Computed values

According to DD-RSH-CAM, orthorhombic K2TlI3 (Immm) has a theoretical band gap of 5.06 eV.
According to HSE06, tetragonal SrMg2AuGa (I4mm) has a theoretical band gap of 0.00 eV.
According to r2SCAN+D3(BJ)-ATM, orthorhombic calcium thioaluminate (Cccm) has a theoretical band gap of 4.08 eV. In the lab, CaAl2S4 (Fddd) shows an optical gap of 4.83 eV (at 13 K, by optical absorption, on a single crystal).
At the RS-DDH level, rhombohedral K3RbSeTe (R3m) shows a theoretical band gap of 3.80 eV.